crystal; symmetry; case; functional; remark; result; measured
Mg3Zr2; R-3m; -; PBEsol; -; formation energy per atom 0.03 eV atom⁻¹; -
Ag2InZr; P4mm; neutral antisite In on the Zr sublattice (InZr), 32-atom supercell, referenced to the pure elements; r2SCAN+SOC; doubtful: it includes the strain energy of another functional's geometry; ΔEf 0.04 eV; -
NbPdSi (10-10) surface; P-62m; slab thickness = 9.2 Å; r2SCAN+rVV10; -; E_vac − EF 4.44 eV; -
CaRb2Se4Zn2; C2/m; -; HSE06; -; "lattice constant a 16.02 angstrom; unit cell dimension b 4.177 angstrom; length of lattice vector c 8.150 angstrom; D_calc 4.242 g cm⁻³; mean nearest-neighbour distance 2.738 angstrom; cell angle beta (conventional cell) 109.2 degrees"; -
zinc-blende mercury(II) selenide; F-43m; -; TM; -; calculated E_gap (HOMO-LUMO) 0.000 eV; -
HfSnS2Se2; C2/m; Cl substituting for S (next to 3 Sn), 1 in 8; r2SCAN+D3(BJ); -; "lattice constant a 25.22 angstrom; unit cell dimension b 3.740 angstrom; length of lattice vector c 6.446 angstrom; avg. dopant–NN distance (3 neighbors) 2.765 angstrom; change in average atomic volume 0.812 %"; -
AuRhO2; P63/mmc; -; r²SCAN; -; me* 0.55 m₀; -
majindeite (Mg2Mo3O8); -; substitutional vanadium on the Mo site, 1 of 6 replaced; HSE06; doubtful: it includes the strain energy of another functional's geometry; ΔE_sub -1.95 eV; -
Co7Si6Ti4; Im-3m; neutral Si vacancy (VSi), 34-atom supercell; r²SCAN; -; "mean radial displacement of the defect's first coordination shell (positive outward) 0.015 angstrom; largest displacement of a host atom 0.177 angstrom"; -
N2TiV2W (100) surface; Imm2; slab thickness = 5.9 Å; HSE06; -; calculated band gap Eg 0.00 eV; -
lead diselenide; I4/mcm; -; HSE06; -; "calculated largest spacing between adjacent energy levels near the Fermi level 0.270 eV; calculated E_gap (HOMO-LUMO) 0.270 eV"; -
Sn5S6Se4; -; As substituting for S (site 2 of 3) in a sheet, 1 in 12; HSE12; -; "calculated largest spacing between adjacent energy levels near the Fermi level 1.387 eV; calculated E_gap (HOMO-LUMO) 0.000 eV"; -
AlCoTi; I4mm; -; PBEsol; -; formation energy per atom -0.46 eV atom⁻¹; -
AgGaTe2; I-42d; Zr substituting for Ag, 1 in 8; PBEsol; doubtful: the moment doesn't fit the electron count, so bands are partly filled on this k-mesh; "net magnetic moment of the simulation cell (spin only) 1.658 μ_B; largest local spin magnetic moment μ_spin 0.622 μ_B"; -
AuCu2Mg3Y3; P-62m; -; PBEsol; -; "average DOS within approximately ±0.2 eV of the Fermi level 0.888 states/eV per atom; G_VRH 22.82 GPa; E_Hill 61.61 GPa; c11 92.72 GPa; c12 50.91 GPa; c13 61.71 GPa"; -
LaAg4Zn; F-43m; Au substituting for Ag, 1 in 16; r2SCAN+rVV10; -; ΔE_sub -0.58 eV; -
elemental rhodium (001) surface; -; slab thickness = 17.0 Å; PBEsol; -; average DOS within approximately ±0.2 eV of the Fermi level 1.403 states/eV per atom; -
ZrNbN; P4/nmm; -; r²SCAN; -; V/N 14.5 Å³ per atom; -
L12 Ni3Sn; Pm-3m; substitutional Ti on the Ni site (TiNi), 1 of 24 replaced; r²SCAN; -; average DOS within approximately ±0.4 eV of the Fermi level 0.635 states/eV per atom; -
La4PSe3; I4/mmm; -; vdW-DF3-opt1; -; V/N 27.4 Å³ per atom; -
AlGe2InSr (11-20) surface; P3m1; slab thickness = 6.5 Å; PBEsol+D3; -; E_vac − EF 3.94 eV; -
YAl3O6; -; (100) film, about 10 Å thick (on the ordered crystal's own axes); r²SCAN; -; electron affinity 2.08 eV; -
cesium sodium iron chloride double perovskite (110) surface; Fm-3m; slab thickness = 14.5 Å; HISS; -; ionisation energy 8.07 eV; -
cuprous tetrachloroaluminate; I-4; substitutional Ti on the Al site (TiAl), 1 of 5 replaced; r²SCAN; -; "calculated largest spacing between adjacent energy levels near the Fermi level 0.858 eV; calculated E_gap (HOMO-LUMO) 0.681 eV"; undoped CuAlCl4 (P-42c): optical gap = 4.39 eV (powder, diffuse reflectance)
Au2BiPd2; P4/mbm; substitutional Ni on the Au site (NiAu), 1 of 12 replaced; r²SCAN; doubtful; "net magnetic moment of the simulation cell (spin only) 1.207 μ_B; largest local spin magnetic moment μ_spin 1.086 μ_B"; -
Fe3SiV2 (10-10) surface; P63/mmc; slab thickness = 8.0 Å; r²SCAN; doubtful; magnetization M 0.83 Bohr magnetons per atom; -
MoS8TiW2; P3m1; -; r2SCAN+D3(BJ); -; average DOS within approximately ±0.4 eV of the Fermi level 0.138 states/eV per atom; -
BaBiLi (11-20) surface; P63/mmc; slab thickness = 7.5 Å; HSE06; -; surface formation energy 0.66 J m⁻²; -
AlFe2Si (110) surface; P4/mmm; slab thickness = 3.9 Å; HISS; -; E_vac − EF 4.52 eV; -
AuBa4Rh2Zn (11-20) surface; P-6m2; slab thickness = 9.0 Å; HSE06; -; E_vac − EF 2.51 eV; -
HgIn2Te2; P-1; neutral Te vacancy (VTe) (6-fold site), 30-atom supercell; HSE06; -; average DOS within approximately ±0.4 eV of the Fermi level 0.302 states/eV per atom; -
tantalum dioxide fluoride; Imma; neutral O vacancy (VO) (site 1 of 2), 32-atom supercell; r²SCAN; doubtful: the moment doesn't fit the electron count, so bands are partly filled on this k-mesh; "net magnetic moment of the simulation cell (spin only) 1.113 μ_B; largest local spin magnetic moment μ_spin 0.080 μ_B"; -